Within DFT (LDA), Bi1 Cu1 [P3] is found to have a V/N of 22.1 Å^3/atom.

C1 N4 Ti2 [Pnma] was studied in r2SCAN+rVV10, where its V/N equals 9.4 Å^3/atom.

Co4 Mn1 O8 [P21/c] was studied in DFT-r2SCAN, where its V/N equals 8.6 Å^3/atom.

Within DFT-r2SCAN, RuGe [Pm-3m] is found to have a V/N of 13.6 Å^3/atom.

B1 N5 Sc4 [Pca21] was studied in DFT-r2SCAN, where its V/N equals 10.3 Å^3/atom.

Al1 Fe1 Sb1 [P4mm] was studied in r2SCAN+rVV10, where its V/N equals 17.9 Å^3/atom.

Within DFT-r2SCAN, Ag2 Hf1 O5 Rh1 [C2/m] is found to have a V/N of 15.2 Å^3/atom.

Within r2SCAN+U, Ni2 O4 Sr1 [P21/m] is found to have a V/N of 11.7 Å^3/atom.

Co1 Mn3 P3 [Pnma] was studied in r2SCAN+rVV10, where its V/N equals 12.3 Å^3/atom.

Within DFT-r2SCAN, Ba2 Co1 Cu1 N2 [P42/mnm] is found to have a V/N of 19.3 Å^3/atom.

Within r2SCAN+rVV10, Al1 O6 Sb1 Sr2 [Fm-3m] is found to have a V/N of 11.6 Å^3/atom.

Within DFT-r2SCAN, C10 Ca3 Co9 Ru1 Y7 [P2] is found to have a V/N of 15.7 Å^3/atom.

Within r2SCAN+rVV10, As2 Ge3 Se3 [R-3m] (NM calculation) is found to have a V/N of 23.1 Å^3/atom.

K1 S4 Ta1 [P1] was studied in HSEsol, where its V/N equals 28.1 Å^3/atom.

Al4 As4 Ca1 Cd7 S8 [Cm] was studied in r2SCAN+rVV10, where its V/N equals 22.9 Å^3/atom.

Within r2SCAN+D4, S6O18 [R-3] is found to have a V/N of 14.1 Å^3/atom. Measurements on S6O18 (Pna21) find a volume of 14.34 Å³/atom (diffraction).